formula; symmetry; method; remark; enthalpy of formation [eV per atom]; lab value
rhombohedral BiFeO3; R3c; revPBE+D3; -; -1.2; -
S3SnZr; #62; DFT (PBEsol); -; -1.1; -
fluorite-type H2Y; -; vdW-DF-cx; -; -0.8; formation enthalpy -226 kJ/mol, or -0.781 eV/atom (from hydrogen-saturated metal and H2 gas, van't Hoff plot)
tetragonal C2Ce; -; r2SCAN+D3; -; -0.3; formation enthalpy -97.1 kJ/mol (tetragonal, 298 K)
B4O7Pb; #31; vdW-DF-cx; -; -2.4; formation enthalpy -2858 kJ/mol, or -2.468 eV/atom (298 K)
LuPrSe3; #63; DFT (PBEsol); -; -1.9; -
AlPd2; #62; rev-vdW-DF2; -; -0.8; -
TeZn; #216; MS2; -; -0.4; formation enthalpy -28.1 kcal/mol (298 K)
dimorphite (As4S3); Pnma; SCAN; -; -0.2; -
B6ClK3O10; #160; RPBE; -; -2.3; -
Co2SiTi; #225; RPBE; -; -0.6; formation enthalpy -245.6 kJ/mol (powder, 298 K, high-temperature direct synthesis calorimetry)
orthorhombic BaBr2; #62; BEEF-vdW, with its ensemble's spread; -; -2.3; formation enthalpy -180.38 kcal/mol (298 K)
CdCu3O12Ti4; #204; HSEsol; -; -2.3; -
NbPt3; P21/m; r2SCAN+D4; -; -0.7; -
orthorhombic AlGdO3; -; r2SCAN+rVV10; -; -3.7; formation enthalpy -1785 kJ/mol (perovskite, 298 K)
erlichmanite (OsS2); -; PET-OMATPES (a learned potential that was trained on r2SCAN), at its own relaxed structure and not DFT's; -; -0.5; formation enthalpy -34.9 kcal/mol (298 K)
CaB4O7; P21/c; r2SCANh; -; -2.8; formation enthalpy -3360.3 kJ/mol, or -2.9023 eV/atom (single crystal, 298 K)
C14 YOs2; P63/mmc; r2SCAN+rVV10, corrected for spin-orbit coupling; -; -0.3; formation enthalpy -74.4 kJ/mol (powder, direct synthesis calorimetry at 1473 K)
CrO4Y; #141; RPBE; -; -2.5; -
rock salt EuS; -; PBE0; -; -2.3; formation enthalpy -106.7 kcal/mol (298 K)
CsLu7Se11; Cmce; r2SCAN+rVV10; -; -2.1; -
hP12-B2W; -; PBE+D3; -; -0.4; -
zinc blende BP; #216; HSE06+D3; -; -0.5; formation enthalpy -115 kJ/mol (give or take 0.024, from β-rhombohedral boron and white phosphorus, at 298 K, by fluorine combustion calorimetry)
β-Ag2Te; P21/c; DFT (PBE); -; -0.1; formation enthalpy -36 kJ/mol (monoclinic, 298 K)
BaHgSe2; #26; HSEsol; -; -1.3; -
AsNaSe2; #61; PBE0; -; -0.6; -
L21 AlCu2Mn; -; DFT (PBE); -; -0.1; -
Re2Al; I4/mmm; PBE0; -; -0.4; -
Cl5KPb2; #14; HSE06 hybrid DFT; it relaxed far from the starting structure; -1.5; -
hexagonal O10P4; -; PET-OMat (a learned potential that was trained on PBE), at its own relaxed structure and not DFT's; -; -1.9; formation enthalpy -360 kcal/mol for P2O5 (M form, 291 K, from white P, combustion calorimetry)
F3MgNa; #62; B3LYP; -; -3.5; formation enthalpy -1702 kJ/mol (powder, 298 K, precipitation calorimetry)
FeNdO3 perovskite; -; rev-vdW-DF2; -; -2.5; formation enthalpy -1360 kJ/mol (compiled experimental thermochemistry)